Computed values

formula & space group & system & experiment & method & remark & workfunction [eV] \\
\hline
(100) tungsten diphosphide surface & C2/m, No. 12 & 7.4 Å film & - & DFT (PBE) & - & 4.71 \\
(010) indium(II) selenide surface & Pnnm, No. 58 & 22.2 Å film & InSe (R3m): work function = 4.5 eV ((001) face, XPS secondary-electron cutoff) & PW91 & - & 4.44 \\
Bi4 S3 Te3 & - & substitutional iodine impurity at the sulfur site (3-fold site) in a sheet, 1 in 6 & - & revPBE+D3(BJ) & doubtful & 4.39 \\
(11-20) Ni1 Pd1 surface & R-3m, No. 166 & 8.1 Å film & - & DFT (PBE) & - & 4.64 \\
(100) Ca1 Ge2 Ni2 surface & I4/mmm, No. 139 & 6.1 Å film & - & DFT (PBE) & - & 3.52 \\
(010) Hf1 N3 Zr2 surface & Pmmn, No. 59 & 9.2 Å film & - & DFT (r2SCAN) & - & 1.98 \\
(11-20) Bi1 Mg1 surface & P-6m2, No. 187 & 9.1 Å film & - & PBE+D3(BJ) & - & 3.65 \\
TiVSi4 & Amm2 & (010) surface, 7.0 Å film & - & DFT (PBE) & - & 4.50 \\